Ag2MoO4 (Fd-3m) / B3LYP / calculated direct gap E$_g$^dir: 3.94 eV; vs measured: optical gap 3.38 eV (the highest of five samples, the lowest being 3.30 eV, at an unstated temperature, by diffuse reflectance, on a powder)
garnet-type Co$_3$Al$_2$Si$_3$O$_{12}$ / HSE06+D3 (remark: D3 may have made this false) / calculated direct gap E$_g$^dir: 5.06 eV
chalcopyrite CdSnP$_2$, geometry optimized at the r²SCAN+rVV10 level / G₀W₀@r2SCAN / calculated direct gap E$_g$^dir: 1.17 eV; vs measured: band gap 1.16 eV (chalcopyrite, 300 K, direct, undoped)
wurtzite MgTe, geometry optimized at the r²SCAN+rVV10 level / HISS / calculated direct gap E$_g$^dir: 3.77 eV; vs measured: band gap 3.49 eV (β, wurtzite, direct)
NASICON-type RbTi$_2$(PO$_4$)$_3$ / HSEsol / calculated direct gap E$_g$^dir: 4.58 eV
Pb$_2$O$_3$ (No. 14) / HSEsol / calculated direct gap E$_g$^dir: 2.29 eV
TlPbI$_3$ (No. 63), geometry optimized at the r²SCAN+rVV10 level / CAM-B3LYP / calculated direct gap E$_g$^dir: 5.30 eV; vs measured: band gap 2.3 eV
KAl3(SO4)2(OH)6 (R-3m) / revPBE+D3 / calculated direct gap E$_g$^dir: 6.26 eV
La$_4$InSbS$_9$ (No. 92), r2SCAN-optimized structure / LC-ωPBE / calculated direct gap E$_g$^dir: 8.05 eV; vs measured: optical gap 2.07 eV
chalcopyrite AgFeSe$_2$ / HSE06 hybrid DFT / calculated direct gap E$_g$^dir: 1.82 eV
orthorhombic SiP / HSE06 hybrid DFT / calculated direct gap E$_g$^dir: 2.47 eV; vs measured: band gap 1.71 eV
Na2SiO3 (Cmc21) / B3LYP / calculated direct gap E$_g$^dir: 6.24 eV
EuPO$_4$ (No. 14) / r2SCAN0 / calculated direct gap E$_g$^dir: 4.46 eV
ulexite (NaCaB$_5$O$_6$(OH)$_6$·5H$_2$O) / vdW-DF-cx / calculated direct gap E$_g$^dir: 5.44 eV
InAlP2 (I-42d) / r2SCAN0 / calculated direct gap E$_g$^dir: 3.15 eV; vs measured: In0.5Al0.5P (zincblende random alloy, F-43m): smallest direct gap 2.6 eV (film, low-temperature optical absorption)
Li$_2$ZrF$_6$ (No. 162) / r2SCAN meta-GGA / calculated direct gap E$_g$^dir: 7.57 eV
TlHgCl3 (Pnma) / PBE+D3 (remark: D3 may have made this false) / calculated direct gap E$_g$^dir: 2.59 eV; vs measured: band gap 2.74 eV (single crystal, 292 K, optical absorption edge)
vacancy-ordered double perovskite Rb$_2$SnBr$_6$, geometry optimized at the r²SCAN+rVV10 level / PBE0 / calculated direct gap E$_g$^dir: 2.94 eV
β-Ge3N4 (P63/m) / HSEsol / calculated direct gap E$_g$^dir: 3.89 eV
vacancy-ordered double perovskite Cs$_2$TeI$_6$, geometry optimized at the r²SCAN+rVV10 level / r2SCAN0 / calculated direct gap E$_g$^dir: 2.82 eV
LiBa$_4$Ga$_5$Se$_{12}$ (No. 114), geometry optimized at the r²SCAN+rVV10 level / HISS / calculated direct gap E$_g$^dir: 3.34 eV
GdCd$_4$O(BO$_3$)$_3$ (No. 8) / HSE06+D3 / calculated direct gap E$_g$^dir: 3.88 eV
TaCl$_4$ (No. 12) / revPBE+D3 / calculated direct gap E$_g$^dir: 1.17 eV
CsSCN (No. 62) / HSE06+D3 / calculated direct gap E$_g$^dir: 5.49 eV